Simulation summary

La₂TiFeO₆ (Fm3̄m) / DFT-r2SCAN / magnetic moment per atom 0.40 Bohr magnetons per atom
Li4Mn5Sb3O16 (Cm) / PBE+U / magnetic moment per atom 0.79 Bohr magnetons per atom
cubic spinel CuRh₂O₄ / LDA+U / magnetic moment per atom 0.07 Bohr magnetons per atom
Na4CuPdF8 (P-1), -1.2% biaxial strain in the (001) plane / r2SCAN+D3(BJ)-ATM / magnetic moment per atom 0.07 Bohr magnetons per atom
LiPd₂FeO₄ (C2/m) / DFT (LDA) / magnetic moment per atom 0.28 Bohr magnetons per atom
Sr2ZrRuO6 (I4/m) / DFT-PBEsol / magnetic moment per atom 0.20 Bohr magnetons per atom
CdMnS₂ (P3m1), on the lattice of CdZnS2 / DFT-PBEsol / magnetic moment per atom 1.25 Bohr magnetons per atom
SbVTe₄, freestanding sheet, -1.5% uniaxial strain in its plane, at right angles to a shortest lattice vector / DFT-PBE / magnetic moment per atom 0.19 Bohr magnetons per atom
CoRu (R3̄m), on the lattice of CoFe / DFT-r2SCAN / magnetic moment per atom 0.63 Bohr magnetons per atom
Li₃FeN₂ (Ibam), at 12 GPa / DFT-PBEsol / magnetic moment per atom 0.06 Bohr magnetons per atom
CsFe₂SiAs (I4mm), spins ferromagnetic / SCAN / magnetic moment per atom 0.54 Bohr magnetons per atom
fcc Co, spins ferromagnetic / rSCAN / magnetic moment per atom 1.85 Bohr magnetons per atom [measured: Co (fcc, Fm-3m): saturation moment per atom 1.7 μB (bulk phase value)]
LiYCr3O8 (P3m1) / DFT-r2SCAN / magnetic moment per atom 0.46 Bohr magnetons per atom
HfNbFe₄ (F4̄3m) / LAK / magnetic moment per atom 1.30 Bohr magnetons per atom
CoCu₃ (R3̄m) / MS2 / magnetic moment per atom 0.44 Bohr magnetons per atom
Nb₂WVO₈ (C2/m), +1.6% biaxial strain in the (100) plane / DFT-HSE06 (remark: not the ground state) / magnetic moment per atom 0.11 Bohr magnetons per atom
BaYMn₂O₅ (P4/mmm), +2.4% uniaxial strain along [001] / BLYP (remark: not the ground state) / magnetic moment per atom 0.89 Bohr magnetons per atom [measured: unstrained BaYMn2O5 (P4/nmm): saturation moment per atom 0.1056 μB (powder, magnetization)]
Ru7Co (Pmmm), +2.4% biaxial strain in the (001) plane, other dimensions held / DFT-PBE / magnetic moment per atom 0.18 Bohr magnetons per atom
TiNbO₄ (P4̄m2), at 6 GPa / optB88-vdW / magnetic moment per atom 0.15 Bohr magnetons per atom
Eu₂HgIn (Fm3̄m) / DFT-r2SCAN / magnetic moment per atom 3.49 Bohr magnetons per atom
LiMg₁₄MnO₁₆ (P4/mmm) / DFT-PBE / magnetic moment per atom 0.12 Bohr magnetons per atom
Cs₂InTiH₆ (Fm3̄m) / DFT-PBEsol / magnetic moment per atom 0.10 Bohr magnetons per atom
Mn₂GaAl₂Ge (P4mm), +1.6% biaxial strain in the (001) plane, other dimensions held / DFT (LDA) / magnetic moment per atom 0.67 Bohr magnetons per atom
CaFeOS (Cmc2₁), -1.5% biaxial strain in the (001) plane, other dimensions held / vdW-DF-cx / magnetic moment per atom 0.00 Bohr magnetons per atom